First-principles data

Within MACE-MPA-0 (machine-learned potential), SrYIr4C4 [No. 22] is found to have a volume per atom of 14.2 Å³/atom.

Ge3P4 [No. 176] was studied in PET-OMat-S (machine-learned potential), where its volume per atom equals 24.1 Å³/atom.

Within r²SCAN, Sn2GeSi [No. 160] (P = 0.5 GPa) is found to have a volume per atom of 27.8 Å³/atom.

HfSnO4 [No. 115] was studied in MACE-MPA-0+D3(BJ) (machine-learned potential), where its volume per atom equals 11.3 Å³/atom.

ZnSn5O6 [No. 8] was studied in PBE+D3(BJ), where its volume per atom equals 17.3 Å³/atom.

Within PET-OMat-S (machine-learned potential), CaPt2P2 [No. 139] is found to have a volume per atom of 17.3 Å³/atom.

Within GGA-PBEsol, wurtzite InAs (+1% isotropic strain within the (0001) plane) is found to have a volume per atom of 28.6 Å³/atom. Measurements on unstrained InAs (F-43m) find a volume of 27.79 Å³/atom (diffraction).

SnMgO2 [No. 11] (-0.5% isotropic strain within the (001) plane) was studied in PBE+D3(BJ), where its volume per atom equals 16.0 Å³/atom.

K2CuSb [Cmcm] (+1% biaxial strain in the (001) plane) was studied in r²SCAN, where its volume per atom equals 32.9 Å³/atom.

Within GGA-PBEsol, Ba2ZrSnO6 [No. 123] is found to have a volume per atom of 14.4 Å³/atom.

Within vdW-DF-cx, In2NSb [No. 115] is found to have a volume per atom of 24.5 Å³/atom.

Within DFT-LDA, LiInO2 [No. 92] is found to have a volume per atom of 13.0 Å³/atom.